Simulation summary

According to DFT (PBE), monoclinic ordered Mg0.5Zn0.5O (C2/c, No. 15) has an energy relative to the C2/m order of 0.008 meV/atom.
At the GFN1-xTB (tight binding) level, monoclinic WMo2S6 (Cm, No. 8) (+3% biaxial strain in the (001) plane, other dimensions held) shows a theoretical smallest direct gap of 0.785 eV.
According to DFT (PBE), orthorhombic Ge4SiC3 (Pmm2, No. 25) has a density of states within about 0.2 eV of the Fermi level of 0.147 states/eV per atom.
According to DFT (PBEsol), trigonal Hg3STe2 (P3m1, No. 156) (+0.75% uniaxial strain along [0001]) has a lowest optical phonon at the zone centre (negative if imaginary) of 18.49 cm⁻¹.
According to DFT (PBE), trigonal K3CuCr2O8 (P-3m1, No. 164) (remark: doubtful: it includes the strain energy of another functional's geometry) has a formation energy of -1.78 eV/atom.
According to r2SCAN+D3(BJ), moschelite (HgI) (I4/mmm) (at 2 GPa) (remark: doubtful) has a mean electron effective mass of 0.18 m_e.
At the DFT (PBEsol) level, YF3 (P-3m1) (at 12 GPa) shows a static dielectric constant of 9.2. In the lab, YF3 (Pnma) at ambient pressure shows a static permittivity of 8.573 (along a, 295 K, polarized infrared reflectance).
According to GFN1-xTB (tight binding), tetragonal ordered Ge0.5Si2.5N4 (I-4, No. 82) (remark: doubtful) has a hole mass (harmonic mean over directions) of 2.569 m_e.
At the HSE06@PBE level, monoclinic ordered H2Mg0.5Zn0.5O2 (C2/m, No. 12) shows a theoretical band gap of 5.00 eV.
According to SevenNet-l3i5+D3(BJ) (machine-learned potential), orthorhombic ordered In0.5Al0.5P0.5Sb0.5 (Pmm2, No. 25) (+0.75% biaxial strain in the (010) plane) has a volume of 27.3 Å³/atom.
At the PET-OMat-S (machine-learned potential) level, tetragonal TaSbSe5 (I4mm, No. 107) shows a volume of 47.0 Å³/atom.
At the rSCAN level, cubic Cs2NaScI6 (Fm-3m, No. 225) shows a theoretical band gap of 2.57 eV. Measurements on Cs2NaScI6 (Fm-3m) find an optical gap of 3.1 eV (powder, diffuse reflectance).
At the PBE+U level, orthorhombic PtFeRu2O6 (Cmmm, No. 65) shows a formation energy of -1.27 eV/atom.
According to DFT (r2SCAN), monoclinic PbSi9 (C2, No. 5) has a theoretical band gap of 0.00 eV.
At the DFT (PBE) level, Nb3Sn (Pm-3m) (-1% biaxial strain in the (111) plane) (remark: doubtful) shows a mean Fermi velocity of 3.010 10⁵ m/s.
At the DFT (PBEsol) level, Hf2TiN3 (I4/mmm) shows a resistivity times mean free path, ρλ (along c) of 17.48 10⁻¹⁶ Ω m².
According to DFT (PBEsol), orthorhombic SnPb3S4 (Cmmm, No. 65) has a lowest optical phonon at the zone centre (negative if imaginary) of -38.23 cm⁻¹.
At the SevenNet-0 (machine-learned potential) level, tetragonal MoCuCo2 (P4/mmm, No. 123) (remark: doubtful: it relaxed to a cell whose proportions differ from the given one's by over 8%) shows a volume of 12.2 Å³/atom.
At the GW (G0W0 from PBE) level, B3 aluminum phosphide shows a theoretical smallest direct gap of 3.946 eV. Measurements on it find a smallest direct gap of 3.62 eV.
According to BLYP, β-HgS (F-43m) (on the lattice of CdS) has a longitudinal speed of sound in a polycrystal of 3.174 km/s, a transverse speed of sound in a polycrystal of 1.393 km/s and an elastic Debye temperature of 154.8 K. As measured, unstrained HgS (cinnabar, P3121) has a longitudinal speed of sound of 2.4 km/s and a transverse speed of sound of 1.27 km/s. As measured, unstrained HgS (phase not stated) has a Debye temperature of 152 K (calorimetric, extrapolated to 0 K).
According to DFT (r2SCAN), Ga2AlP3 (P3m1) has a volume of 20.4 Å³/atom.
At the SCAN level, PbTaO3 (Pm-3m) shows a density of states within about 0.2 eV of the Fermi level of 0.435 states/eV per atom.
At the DFT (PBE) level, WMoRuCo (Pmmm) shows a volume of 14.0 Å³/atom.
At the DFT (PBE) level, monoclinic ordered Sn0.375Si0.625 (Pm, No. 6) shows a volume of 25.6 Å³/atom.